Crystal & Symmetry & System & Theory & Remark & Result & expt. \\
\hline
MgSnBi2 & P4/mmm, no. 123 & - & HSE06 & doubtful: it includes the strain energy of another functional's geometry & E_f 0.0 eV atom⁻¹ & - \\
Cd2HgZn2Te5 & R3m, no. 160 & R3m order with 40% unlike pairs & PBEsol & - & total energy minus that of the R3m configuration in which 20% of pairs are unlike -0.756 meV per atom & - \\
In4Al2Sb3As3 & P-4m2 & +2.4% biaxial strain in the (001) plane & r²SCAN & - & lattice strain perpendicular to the (001) planes -2.526 % & - \\
Pb4GaVO8 & Cmmm & at 2 GPa & PBEsol & - & hole conductivity effective mass (directional harmonic mean) 0.407 m0 & - \\
CuCdHgGaSe4 & I-4, no. 82 & - & B1WC & - & calculated energy gap 0.7 eV & - \\
YSc6InN8 & C2/m, no. 12 & +3% biaxial strain in the (001) plane & r²SCAN & - & average volume per atom 13 A^3/atom & - \\
Zr3Bi2Ga & Cmcm, no. 63 & - & HSEsol & - & calculated energy gap 0.0 eV & - \\
C10H9BrClNO2 & P21, no. 4 & at 8 GPa & rVV10 & doubtful: the cell isn't fully relaxed & average volume per atom 8 A^3/atom & C10H9BrClNO2 (P21) at ambient pressure: volume 10.69 Å³/atom (110 K, diffraction) \\
BiRuF6 & R-3 & - & LDA & - & magnetic moment per atom 0.1 μB/atom & - \\
KBiSTe & Cm, no. 8 & - & DD-r2SCANH & doubtful: a label or description may not fit the structure that was computed & calculated energy gap 1.4 eV & - \\
C4H12Br6O4Ta2 & P-1, no. 2 & -1.5% biaxial strain in the (001) plane & BEEF-vdW & - & calculated lowest direct bandgap 2.592 eV & - \\
In4SeS2 & R-3m, no. 166 & - & HSE06 & doubtful & DOS within ~0.2 eV of EF 0.327 states/eV per atom & - \\
BaZnIn & C2/m & - & WC & doubtful: it includes the strain energy of another functional's geometry & E_f -0.3 eV atom⁻¹ & - \\
La3RuGa & Fmmm, no. 69 & +4.5% shear strain between [001] and [100] & PBEsol & - & calculated energy gap 0.0 eV & - \\
Mg2Hg2S3Te & Pmmm, no. 47 & - & r2SCAN+rVV10 & - & DOS within ~0.2 eV of EF 0.151 states/eV per atom & - \\
MgAuSb & F-43m, no. 216 & +1% biaxial strain in the (001) plane & r²SCAN & - & ρ 8.340 g cm⁻³; mean nearest-neighbor separation 2.810 angstrom; min. Au–1NN distance 2.810 angstrom; longest Au–neighbour distance in the first coordination sphere 2.810 angstrom; lattice strain perpendicular to the (001) planes -1.242 % & - \\
Ba2RuZnO6 & Fm-3m, no. 225 & - & r²SCAN & not the ground state & longitudinal sound speed in the polycrystalline material 5.727 km s⁻¹; polycrystalline shear wave velocity 3.009 km s⁻¹; elastic Debye temperature θD 424.7 K & - \\
Hf2Mn3Ir & R-3m & spins parallel & LDA & - & magnetic moment per atom 0.0 μB/atom & - \\
RbMg4Sb3 & P4/mmm, no. 123 & -0.5% uniaxial strain along [001] & SevenNet-0 (machine-learned potential) & - & average volume per atom 32 A^3/atom & - \\
KAlF4 (potassium aluminum tetrafluoride) & P4/mbm, no. 127 & - & PBEsol & - & mean high-frequency relative permittivity 2.012; long-wavelength index of refraction (isotropic average) 1.418; linear birefringence (e-ray index minus o-ray index) -0.012 & - \\
Pt2CuAl4 & R-3m, no. 166 & - & mBEEF & doubtful: it includes the strain energy of another functional's geometry & E_f -0.9 eV atom⁻¹ & - \\
Sr2PbB3P3O15 & C2, no. 5 & +1% uniaxial strain along [100] & r²SCAN & - & longest B–neighbour distance in the first coordination sphere 1.521 angstrom; mean lateral strain ε_lat -0.231 % & - \\
NbRu4Mo & C2/m & - & PBEsol & - & DOS within ~0.2 eV of EF 1.196 states/eV per atom; Hill shear modulus 78.45 GPa; Hill-averaged Young's modulus 215.4 GPa; Poisson's ratio (Voigt–Reuss–Hill average) 0.373; longitudinal sound speed in the polycrystalline material 5.855 km s⁻¹; polycrystalline shear wave velocity 2.639 km s⁻¹ & - \\
Co2Cu5Al & R-3m & -1.5% uniaxial strain along [0001] & EAM (force field) & - & strain-induced change in total energy 1.566 meV per atom; uniaxial normal stress (compression negative) -2.778 GPa & - \\